Measurements on SrIn2O4 (Pnma) find a = 9.809, b = 3.265, c = 11.449 Å (diffraction, on the paper's own axes).
Task: estimate the optB88-vdW result for CaFe2O4-type strontium indate.
Answer: lattice constant a 9.903 Å, lattice constant b 3.306 Å and lattice constant c 11.599 Å

Experimentally, CsI (Pm-3m) has a zone-centre TO phonon of 62 cm⁻¹ (infrared reflectivity oscillator fit).
Q: What does MS2 give for CsCl-type cesium iodide in Pm$\bar{3}$m?
A: The TO phonon at Γ is 54.7 cm⁻¹.

Task: estimate the MS2 result for β-lithium gallate.
Answer: isotropic shear modulus 48.1 GPa, isotropic Young's modulus 124 GPa, isotropic Poisson's ratio 0.287, elastic constant C11 179 GPa, elastic constant C12 74.4 GPa and elastic constant C13 59.4 GPa

Experimentally, CsPbBr3 (Pnma) has a Young's modulus of 15.8 GPa.
Task: estimate the DFT (PBEsol) result for orthorhombic cesium lead bromide in Pnma.
Answer: isotropic shear modulus 6.81 GPa, isotropic Young's modulus 18.2 GPa, isotropic Poisson's ratio 0.339, elastic constant C11 30.2 GPa, elastic constant C12 11.8 GPa and elastic constant C13 17.8 GPa

Task: estimate the BLYP result for Pb$_2$MnO$_4$ in P$\bar{4}$2$_1$c.
Answer: spin moment of Mn 2.38 μB

Measurements on Y2O3 (Ia-3) find a shear modulus of 65 GPa, a Young's modulus of 174 GPa (ceramic), a Poisson's ratio of 0.31 (ceramic), a C11 of 233 GPa (cubic, single crystal, 298 K) and a C12 of 112.4 GPa (single crystal, 295 K, Brillouin spectroscopy).
Q: What does r²SCAN0 give for cubic Y2O3 in Ia-3?
A: The isotropic shear modulus is 70.1 GPa, the isotropic Young's modulus is 183 GPa, the isotropic Poisson's ratio is 0.304, the elastic constant C11 is 233 GPa, the elastic constant C12 is 117 GPa and the elastic constant C13 is 117 GPa.

Task: estimate the revPBE result for spinel LiTi$_2$O$_4$ in Fd$\bar{3}$m.
Answer: spin moment of Ti 0.00 μB

Q: What does DFT (PBEsol) give for L12 ZrRh$_3$?
A: The elastic constant C33 is 355 GPa, the elastic constant C44 is 161 GPa and the elastic constant C66 is 161 GPa.

Measurements on ScPt (Pm-3m) find a formation enthalpy of -209.6 kJ/mol.
Task: estimate the revPBE+D3 result for B2 ScPt.
Answer: formation energy -1.24 eV per atom

In the lab, CaGa2O4 (Pna21) shows a = 10.189, b = 7.725, c = 9.032 Å (diffraction, on the paper's own axes).
Q: What does r²SCAN+D4 give for CaGa2O4 in Pna21?
A: The lattice constant a is 10.306 Å, the lattice constant b is 7.681 Å and the lattice constant c is 9.099 Å.

In the lab, CdMoTeO6 (P-421m) shows a band gap of 3.59 eV (tetragonal).
Q: What does hybrid DFT (HSE06) give for CdMoTeO6 in P-421m (on the r2SCAN+rVV10 structure)?
A: The calculated least direct gap is 4.41 eV.

Q: What does HSE06+D3 give for Pb2(VO)3(SeO3)5 in Pnma?
A: The formation energy is -1.43 eV per atom.

Experiment gives YbAgGe (P-62m) a C11 of 61.8 GPa (hexagonal, single crystal, 4.2 K, zero field, ultrasonic phase comparison).
Q: What does rVV10 give for YbAgGe in P$\bar{6}$2m?
A: The isotropic shear modulus is 28.9 GPa, the isotropic Young's modulus is 75.8 GPa, the isotropic Poisson's ratio is 0.312, the elastic constant C11 is 97.0 GPa, the elastic constant C12 is 44.0 GPa and the elastic constant C13 is 58.1 GPa.

In the lab, TiO2 (I41/amd) shows a formation enthalpy of -939.7 kJ/mol (anatase, 298 K).
Task: estimate the rev-vdW-DF2 result for anatase TiO2 in I41/amd.
Answer: formation energy -3.22 eV per atom

Task: estimate the hybrid DFT (HSE06) result for Pb$_2$NbO$_2$(SeO$_3$)$_2$Cl in P2$_1$.
Answer: calculated least direct gap 3.81 eV

When CaMg(CO3)2 (R-3) is measured, the volume is 10.72 Å³/atom (diffraction).
Q: What does PET-OMat (a learned potential that was trained on PBE), at its own relaxed structure and not DFT's give for dolomite (calcium magnesium carbonate)?
A: The volume is 11.1 Å³ per atom.